Calculated properties

At the DFT-r2SCAN level, the (110) surface of MoAs2 (space group C2/m) (6.1 Å film) shows a surface energy σ of 1.13 J/m^2.
According to rVV10, manganese replacing indium (Mn_In) (site 2 of 2) in In2Te5 (space group P1, no. 1) (1 out of 8) has a calculated energy of the lowest unoccupied state relative to the highest occupied state of 0.274 eV.
At the vdW-DF3-opt1 level, Sr2Au4Ga3Al (space group C222, no. 21) shows an electronic density of states near the Fermi level (within about 0.4 eV) of 0.446 states/eV per atom.
At the DFT-HSE06 level, YSc2Ir3 (space group P4/mmm, no. 123) (remark: doubtful: it includes the strain energy of another functional's geometry) shows an enthalpy of formation of -1.13 eV/atom.
At the DFT-r2SCAN level, the (010) surface of Zr2Ti3Ge4 (space group P2_1/c, no. 14) (10.3 Å thin film) shows a mean nearest-neighbour distance of 2.608 Å, an extent of the slab's atomic coordinates along the surface normal of 9.084 Å and a closest atom–atom distance of 2.533 Å.
According to HISS, the (110) surface of Gd2AgZn (space group P4/mmm, no. 123) (10.1 Å thin film) has a work function Φ of 3.30 eV.
According to DFT-PBEsol, CsNaHgTe2 (space group I-4m2, no. 119) has an enthalpy of formation of -0.72 eV/atom.
At the r2SCAN+SOC level, the (110) surface of Sc5Sb4S (space group I4/mmm, no. 139) (5.7 Å thin film) (remark: doubtful: it includes the strain energy of another functional's geometry) shows a surface energy σ of 0.51 J/m^2.
According to DFT-r2SCAN, BaSrAu2Sn2 (space group Imm2, no. 44) has an electronic density of states near the Fermi level (within about 0.4 eV) of 0.742 states/eV per atom.
According to MS-B86bl, phosphorus replacing sulfur (P_S) (4-fold site) in Rh3S8 (space group R-3, no. 148) (1 out of 24) (remark: doubtful: it includes the strain energy of another functional's geometry) has a substitution energy of -1.43 eV.
At the DFT-HSE06 level, a (0001) film of Ni2Sn3 (about 12 Å thick, with In for the outermost Sn) shows a calculated band gap of 0.00 eV.
At the DFT-HSE06 level, the (010) surface of TaPt2Si3 (space group Pmc2_1, no. 26) (9.3 Å thin film) shows an electronic density of states near the Fermi level (within about 0.2 eV) of 0.278 states/eV per atom.
At the DFT-HSE06 level, YAg2Al2 (space group Fmmm) shows an electronic density of states near the Fermi level (within about 0.4 eV) of 0.403 states/eV per atom.
According to rVV10, TiSnS3Se (space group Pm, no. 6) (remark: without LO-TO splitting) has an ω_max(Γ) of 363 cm-1.
According to r2SCAN-L, antimony replacing cobalt (Sb_Co) in Co2AlSi2 (space group P-3m1, no. 164) (1 out of 12) has an electronic density of states near the Fermi level (within about 0.4 eV) of 0.282 states/eV per atom.
At the rVV10 level, a sheet of In2SiS3 (space group P-1) (1 layer) shows an enthalpy of formation of -0.50 eV/atom.
According to DFT-PBEsol, the (10-10) surface of CmCl3 (space group P63/m) (12.7 Å film) has a net magnetic moment μ of 1.75 μB/atom.
At the DFT-r2SCAN level, CuAgSn8 (space group C222, no. 21) shows an enthalpy of formation of 0.14 eV/atom.
At the r2SCAN+rVV10 level, Ni substituting for Ti in 1T-TiS2 (space group P-3m1) (1 in 9) shows a substitution energy of 4.31 eV.
According to DFT-HSE06, the (100) surface of CoAu2Zn5 (space group I4/mmm, no. 139) (5.9 Å thin film) (remark: doubtful: it includes the strain energy of another functional's geometry) has a surface energy σ of 1.13 J/m^2.
At the DFT-r2SCAN level, neutral antisite selenium on the mercury sublattice (Se_Hg) (next to 4 Te) in ordered HgSe0.5Te0.5 (space group R3m, no. 160) (32-atom supercell, referenced to the pure elements) shows a defect formation energy of 1.34 eV.
According to DFT-HSE06, rhombohedral KNbO3 (space group R3m, no. 160) has an enthalpy of formation of -2.65 eV/atom. Experiment gives KNbO3 (orthorhombic perovskite, Amm2) a formation enthalpy of -1336 kJ/mol, or -2.769 eV/atom (powder, 298 K, oxide melt solution calorimetry with thermochemical cycle).
At the DFT (LDA) level, a neutral sulfur vacancy defect (v_S) (site 2 of 2) in KTiS2 (space group R3m, no. 160) (28-atom supercell, referenced to the pure elements) (remark: doubtful: it includes the strain energy of another functional's geometry) shows a defect formation energy of 3.74 eV.
According to DFT-PBEsol, a neutral barium vacancy defect (v_Ba) in Ba2Pd3AgIn4 (space group C222, no. 21) (30-atom supercell, referenced to the pure elements) has a defect formation energy of 3.06 eV.